Calculated properties

## ZrGeTe (space group #129), ε_[001] = +1.2%, uniaxial
PET-OMat-S+D3(BJ) (machine-learned potential) results
lowest Γ-point phonon frequency excluding acoustic modes (imaginary reported as negative): 99.17 cm^-1

## monoclinic potassium hexachlorostannate
DFT-r2SCAN results
structural energy difference relative to the Fm3̄m form: -7.90 meV atom⁻¹

## RuNiGe2 (space group P4/mmm), +3% biaxial strain in the (001) plane, other dimensions held
SevenNet-0 (machine-learned potential) results
strain energy: 20.69 meV atom⁻¹
average in-plane stress (tensile positive): 7.243 GPa

## EuCo₂P₂ (space group #139)
DFT-PBEsol results
ρ: 7.880 g/cc
mean nearest-neighbour (NN) spacing: 2.369 Å
lattice parameter a: 3.806 Å
lattice constant c: 9.654 Å
mean distance d_avg of the 22 nearest atoms from the Eu site: 3.216 Å
experiment: a = 3.765, c = 11.348 Å (tetragonal ThCr2Si2-type, 300 K, diffraction)

## Sn₄Si₄Te₉S₃ (space group #1)
DFT (LDA) results
effective mass of electrons: 0.47 mₑ

## hafnium monosilicide (space group #63)
DFT-r2SCAN results
remark: doubtful: it includes the strain energy of another functional's geometry
enthalpy of formation: -0.48 eV atom⁻¹
experiment: HfSi (Pnma): formation enthalpy -142.26 kJ/mol

## Cu₂NiTi₃S₈ (space group #166), (0001) plane strained biaxially by -0.8%
DFT-PBE results
magnetic moment per atom: 0.11 Bohr magnetons per atom

## AuAlSSe (space group #25)
PBE+D3(BJ) results
V/N: 20.6 Å³ per atom

## manganese telluride, free-standing 2D crystal, using the CuTe cell parameters
DFT-PBE results
mean nearest-neighbour (NN) spacing: 2.548 Å
thickness between the outermost atoms: 3.626 Å
mean distance d_avg of the 8 nearest atoms from the Mn site: 2.599 Å

## Zn5S4Te (space group I-4m2)
LAK results
effective mass of electrons: 0.22 mₑ

## InGaPAs (space group #160), ε_[0001] = -0.75%, uniaxial
GFN1-xTB (tight binding) results
lowest Γ-point phonon frequency excluding acoustic modes (imaginary reported as negative): 33.38 cm^-1

## Al4As3Sb (space group Amm2)
PBE0 results
computed bandgap energy: 2.22 eV

## Cu2Nb2O7 (space group C2)
DFT-PBE results
computed minimum vertical band gap: 0.974 eV

## Ga₅AlN₆ (space group #156), (0001) plane strained biaxially by +1.2%
MACE-MPA-0 (machine-learned potential) results
strain energy: 4.038 meV atom⁻¹
average in-plane stress (tensile positive): 4.610 GPa

## WCr₃O₈ (space group #6)
PET-OMat-S (machine-learned potential) results
V/N: 11.8 Å³ per atom

## Al2PCl2Br (space group P2/m)
PBE+D3(BJ) results
V/N: 26.3 Å³ per atom

## antifluorite rubidium selenide (space group #225)
DFT-PBEsol results
lowest Γ-point phonon frequency excluding acoustic modes (imaginary reported as negative): 77.88 cm^-1

## Hf₃TiN₄ (space group #166)
DFT-PBE results
D(E) averaged from about 0.2 eV below to about 0.2 eV above E_F: 0.326 states/eV per atom

## β-InSe (space group P63/mmc)
PBE+D3(BJ) results
V/N: 29.5 Å³ per atom

## ScGaAl2O6 (space group R32), R32 order with 25% unlike pairs
HSE03 results
computed bandgap energy: 5.71 eV

## Mo₂SeS₃, free-standing 2D crystal
DFT-PBEsol results
enthalpy of formation: -0.92 eV atom⁻¹

## NbAs (space group I41md)
DFT-PBE results
remark: doubtful
modulus of rigidity (Hill average): 71.22 GPa
VRH Young's modulus: 186.2 GPa
elastic modulus C11: 257.8 GPa
elastic modulus C12: 144.8 GPa
elastic modulus C13: 117.9 GPa
elastic modulus C33: 196.9 GPa

## Ba₂OTe (space group #156)
WC results
effective mass of electrons: 0.34 mₑ

## Al₃Ga₄As₇ (space group #160)
DFT-PBE results
effective mass of electrons: 0.04 mₑ

## CrFePt₂ (space group #47)
DFT-r2SCAN results
magnetic moment per atom: 0.00 Bohr magnetons per atom

## CoNiGeSi (space group P21), -3% biaxial strain in the (010) plane
MACE-MPA-0 (machine-learned potential) results
V/N: 11.5 Å³ per atom

## AgBiF₄ (space group #166)
HSE06@PBE results
computed bandgap energy: 4.22 eV

## In₂Au₂O₃S₃ (space group #5)
SevenNet-0 (machine-learned potential) results
bulk modulus B_0: 30 GPa

## Al₂PAs (space group #8)
DFT-HSE06 results
computed minimum vertical band gap: 2.569 eV

## Cd2SSe (space group R3m)
DFT-r2SCAN results
lowest Γ-point phonon frequency excluding acoustic modes (imaginary reported as negative): 37.35 cm^-1

## ScIn₂AlO₆ (space group #146)
WC results
effective mass of electrons: 0.32 mₑ

## Fe₂CoNi (space group #99), ε_[100] = +0.75%, uniaxial
MACE-MPA-0 (machine-learned potential) results
strain energy: 0.262 meV atom⁻¹
uniaxial tensile stress (negative in compression): 0.902 GPa